Calculated properties

Experiment gives NiCl2 (R-3m) an ordered moment of 2.11 μB (for Ni). r²SCAN-L predicts that CdCl2-type NiCl2 (space group R-3m) has a spin moment per Ni atom of 1.56 Bohr magnetons.